First-principles data

[HSE06+D3] TlTaSe3 in Pnma: theoretical band-gap energy = 0.4 eV
[HSE] Sc₃FeO₆ in R-3, #148: theoretical band-gap energy = 3.7 eV
[HSE] Bi₂Ge₂Se₅ in P-3m1, #164: theoretical band-gap energy = 0.8 eV
[HSE] Nd2Zr2O7 in Fd-3m (remark: 4f levels left out): theoretical band-gap energy = 5.1 eV
[r²SCAN] Fe5Ni6Ge in Immm: theoretical band-gap energy = 0.0 eV
[DD-RSH-CAM with spin-orbit coupling] NaSbSe₂ in R-3m, #166: theoretical band-gap energy = 1.1 eV; vs experiment: NaSbSe2 (Fm-3m): band gap 1.3 eV (298 K, approximate)
[DD-RSH-CAM with spin-orbit coupling] ilmenite-type ZnGeO₃ in R-3, #148: theoretical band-gap energy = 5.8 eV
[r2SCANh] Sr24ZrGe7O40 in Imm2: theoretical band-gap energy = 4.3 eV
[DD-r2SCANH with spin-orbit coupling] ZnCd₂MgS₄ in I-42m, #121: theoretical band-gap energy = 3.5 eV
[an optimally tuned hybrid with spin-orbit coupling] Cs2Te4O9 in I-42d: theoretical band-gap energy = 4.5 eV
[r²SCAN] Y₄CO₃ in P2/c, #13: theoretical band-gap energy = 0.0 eV
[HSE] Ga₂S₃ in R-3m, #166: theoretical band-gap energy = 1.0 eV; vs experiment: Ga2S3 (α): band gap 3.42 eV (77 K, transmission and reflectivity)
[HSE] Sr₃P₂ in I-42d, #122: theoretical band-gap energy = 0.6 eV
[DD-r2SCANH with spin-orbit coupling] Hg2WO4 in C2/c: theoretical band-gap energy = 3.2 eV
[HSE] CuHg2InS4 in I-4: theoretical band-gap energy = 0.7 eV
[HSE] Sb4Te2S in R-3m: theoretical band-gap energy = 0.0 eV
[HSE] BiAsO4 in I41/a: theoretical band-gap energy = 4.4 eV
[HSE] CoGe₁₅Te₈Se₈ in P1, #1: theoretical band-gap energy = 0.9 eV
[HSE] MgAg₂SiSe₂S₂ in C2, #5: theoretical band-gap energy = 2.2 eV
[GW (G0W0 from r2SCAN)] Al₂MgS₄ in R-3m, #166, start: r²SCAN: theoretical band-gap energy = 3.9 eV; vs experiment: Al2MgS4 (Pnma): band gap 4.14 eV (single crystal, 300 K, optical energy gap)
[HSE] tetragonal YOF in P4/nmm: theoretical band-gap energy = 6.7 eV; vs experiment: YOF (R-3m): band gap 7.2 eV (powder)
[r²SCAN] Ru₈FeNb₁₆B₁₆ in P1, #1, no spin: theoretical band-gap energy = 0.0 eV
[DD-r2SCANH with spin-orbit coupling] yavapaiite-type BaGeP₂O₈ in C2/m, #12: theoretical band-gap energy = 8.8 eV
[r2SCANh] NbKO₃ in Pm-3m, #221: theoretical band-gap energy = 2.7 eV
[DD-RSH-CAM with spin-orbit coupling] InCu₂BSe₄ in I-4, #82: theoretical band-gap energy = 2.0 eV
[r2SCAN+U] Cu₃NaO₂ in Ibam, #72: theoretical band-gap energy = 1.4 eV
[r2SCAN+U] Mn16TiSi15O48 in P1: theoretical band-gap energy = 3.0 eV
[r2SCAN0] RuBi₇Ag₈F₃₂ in I4/mmm, #139: theoretical band-gap energy = 4.0 eV
[r²SCAN] 6H-perovskite Ir₂ScBa₃O₉: theoretical band-gap energy = 0.0 eV
[HSE] In₂Te₂S in Cc, #9: theoretical band-gap energy = 1.0 eV
[HSEsol] In₂₀Bi₁₁SbSe₄₈ in F222, #22, no spin: theoretical band-gap energy = 1.7 eV
[r2SCAN+U] CrMgNa₂F₇ weberite: theoretical band-gap energy = 4.2 eV